First-principles data

formula, space group, system, method, remark, result, experimental value
orthorhombic HfTiMoCu, No. 44, -, HSE06, -, volume 16.2 Å³ per atom, -
hexagonal Ni₂Co₃Pd, No. 187, -, vdW-DF-C09, -, density of states within about 0.2 eV of the Fermi level 1.079 states/eV per atom; spin polarisation near the Fermi level -70.05 %; largest spin moment on one atom 1.753 μB, -
NaBGeO4, I-4, -, HSE06+BSE, -, binding energy of the lowest direct exciton 1.306 eV; energy of the lowest bright exciton 5.783 eV; refractive index at 589 nm with excitons 1.678, -
trigonal silver aluminum diselenide, No. 156, -0.75% [11̄00] uniaxial strain, PBEsol, without LO-TO splitting, top optical phonon 363 cm⁻¹, -
MgLa2Y, P4/mmm, -, r2SCAN, -, energy of formation 0.00 eV per atom, -
monoclinic Hg₄Zn₂SeTe₅, No. 8, -, PBEsol, -, volume 31.2 Å³ per atom, -
shirokshinite (K₀.₅Na₀.₅MgSi₂O₅F), -, -4.5% [100] uniaxial strain, PBEsol, -, static permittivity 6.7, -
cubic MgZrIrIn, No. 216, +3% [110] uniaxial strain, HSE06, -, calculated band gap 1.01 eV, -
cubic CuIn₄, No. 221, -, PET-OMat-S (machine-learned potential), -, energy of formation 0.11 eV per atom, -
Li3CrMo2O6, C2/m, -, PBEsol, not the ground state; doubtful, transverse speed of sound in a polycrystal 3.967 km/s; elastic Debye temperature 636.3 K, -
rhombohedral Zr₂TiFe₃, No. 166, -, r2SCAN, doubtful, density of states within about 0.2 eV of the Fermi level 0.670 states/eV per atom; spin polarisation near the Fermi level 26.92 %; largest spin moment on one atom 2.387 μB, -
orthorhombic ScZr₄In, No. 65, -, PET-MAD-S 1.6 (machine-learned potential), -, lowest optical phonon at the zone centre (negative if imaginary) 98.71 cm⁻¹, -
SnGe, F-43m, -, HISS, doubtful, calculated band gap 0.35 eV, -
Li2PtO2, Immm, on the lattice of Li2NiO2, r2SCAN, -, calculated band gap 1.66 eV, -
rhombohedral ordered Mg₀.₆Zn₀.₄Se₀.₄Te₀.₆, No. 160, "biaxial ε_∥ = +3%, (101̄0) plane", BLYP, -, "energy relative to the unstrained cell 11.32 meV/atom; mean in-plane stress, positive in tension 1.846 GPa", -
trigonal ordered Cs₀.₅Na₀.₅SnSb, No. 164, -, vdW-DF3-opt2, -, calculated band gap 0.00 eV, -
hexagonal Si₃As₄, No. 176, -, r2SCAN, -, volume 24.8 Å³ per atom, -
Heusler Co2MnGa, Fm-3m, -, LDA, -, net moment 1.02 μB per atom, "saturation moment per atom 1.012 μB (L21 full Heusler (Cu2MnAl type), magnetometry)"
tetragonal MoNi₂Al₃, No. 123, -, OFR2, -, volume 12.8 Å³ per atom, -
orthorhombic TaPd₂, No. 71, "biaxial ε_∥ = +2.4%, (001) plane", HSE06, -, volume 16.0 Å³ per atom, unstrained TaPd2 (Immm): volume 15.36 Å³/atom (diffraction)
Ta3W, Pm-3n, -, HSEsol+SOC, -, calculated band gap 0.00 eV, -
triclinic vanadia, No. 2, -, DD-r2SCANH, -, calculated band gap 3.78 eV, V2O5 (Pmmn): band gap 2.2 eV (indirect)
monoclinic Ti₄TaWAl₆, No. 12, -, MACE-MPA-0 (machine-learned potential), -, energy of formation -0.32 eV per atom, -
inverse Heusler Mn₂FeGa, No. 216, "biaxial ε_∥ = -3%, (001) plane", LDA, doubtful, density of states within about 0.2 eV of the Fermi level 1.009 states/eV per atom; mean Fermi velocity 1.353 10⁵ m/s; spin polarisation near the Fermi level 76.56 %; largest spin moment on one atom 2.562 μB, -